Simulation summary

GW (G0W0 from r²SCAN) predicts that NaCdSb3O6 in P3 has a calculated VBM–CBM gap of 3.2 eV.
DD-r²SCANH with spin-orbit coupling gives mercuric thiocyanate in No. 12 a calculated VBM–CBM gap of 4.6 eV.
DD-RSH-CAM with spin-orbit coupling predicts that SrGa2I4 in I4/mmm has a calculated VBM–CBM gap of 2.3 eV.
HSE06 hybrid DFT predicts that KAlF4 in Ima2 has a calculated VBM–CBM gap of 9.4 eV.
HSE06 hybrid DFT predicts that SbNF8 in Cm has a calculated VBM–CBM gap of 4.7 eV.
HSE06 hybrid DFT predicts that KLi$_{2}$Cu$_{3}$P$_{2}$ in No. 166 has a calculated VBM–CBM gap of 0.9 eV.
When Cu2S (phase not stated) is measured, the band gap is 1.2 eV (0 K). HSE06 hybrid DFT predicts that cuprous sulfide in No. 63 has a calculated VBM–CBM gap of 0.9 eV.
HSE06 hybrid DFT predicts that KLi$_{2}$Cu$_{3}$As$_{2}$ in No. 166 has a calculated VBM–CBM gap of 0.0 eV.
When ZnTe (F-43m) is measured, the band gap is 2.3 eV (300 K). DD-r²SCANH with spin-orbit coupling predicts that zinc telluride has a calculated VBM–CBM gap of 2.2 eV.
HSE06 hybrid DFT gives GeBrCl in No. 7 a calculated VBM–CBM gap of 3.0 eV.
HSE06 hybrid DFT predicts that RbNaBe$_{2}$F$_{6}$ in No. 1 has a calculated VBM–CBM gap of 9.5 eV.
HSE06 hybrid DFT gives MgB$_{2}$N$_{2}$ in No. 166 a calculated VBM–CBM gap of 3.0 eV.
r2SCAN meta-GGA gives CsHfO(AsO4) in Pna21 a calculated VBM–CBM gap of 4.6 eV.
HSE06 hybrid DFT gives Pt$_{3}$Sn$_{2}$Se$_{6}$ in No. 160 a calculated VBM–CBM gap of 1.1 eV.
HSE06 hybrid DFT predicts that CuPSe in No. 9 has a calculated VBM–CBM gap of 1.3 eV.
HSE06 hybrid DFT gives Cs3BN2 in P21/c a calculated VBM–CBM gap of 2.8 eV.
When NaSbTe2 (alloy, Fm-3m) is measured, the band gap is 0.47 eV. DD-r²SCANH with spin-orbit coupling gives NaSbTe$_{2}$ in No. 166 a calculated VBM–CBM gap of 1.0 eV.
HSE06 hybrid DFT predicts that CuGa2Se3I in Cm has a calculated VBM–CBM gap of 1.6 eV.
HSE06 hybrid DFT predicts that Ba2UO4Se2 in C2/m has a calculated VBM–CBM gap of 0.0 eV.
HSE06 hybrid DFT predicts that LiAgZnS$_{2}$ in No. 10 has a calculated VBM–CBM gap of 2.2 eV.
vdW-DF3-opt2 predicts that OsAsP in Pmn21 has a calculated VBM–CBM gap of 0.7 eV.
HSE06 hybrid DFT predicts that BaCdTe$_{2}$ in No. 36 has a calculated VBM–CBM gap of 1.9 eV.
HSE06 hybrid DFT predicts that Na$_{2}$Al$_{2}$Sb$_{2}$O$_{7}$ in No. 164 has a calculated VBM–CBM gap of 4.3 eV.
HSE06 hybrid DFT predicts that Li3In3W2O12 in R3 has a calculated VBM–CBM gap of 4.4 eV.
r²SCAN+rVV10 predicts that Ga4P4Se3S13 in P1 has a calculated VBM–CBM gap of 2.3 eV.
HSE06 hybrid DFT gives HfZnAs$_{2}$ in No. 156 a calculated VBM–CBM gap of 0.0 eV.
HSE06 hybrid DFT gives Ca4ZrTi3O12 in R3 a calculated VBM–CBM gap of 4.7 eV.
r²SCAN+rVV10 predicts that K3BaSbTe in Pmmn has a calculated VBM–CBM gap of 1.1 eV.
HSE06 hybrid DFT predicts that Rb3Cd2Cl7 in I4/mmm has a calculated VBM–CBM gap of 3.9 eV.
HSE06 hybrid DFT gives HgC$_{4}$F$_{6}$ in No. 2 a calculated VBM–CBM gap of 5.0 eV.
rev-vdW-DF2 gives PdSiSe$_{3}$ in No. 12 a calculated VBM–CBM gap of 0.8 eV.
DFT-LDA gives TiNb$_{2}$MoN$_{4}$ in No. 187 a calculated VBM–CBM gap of 0.0 eV.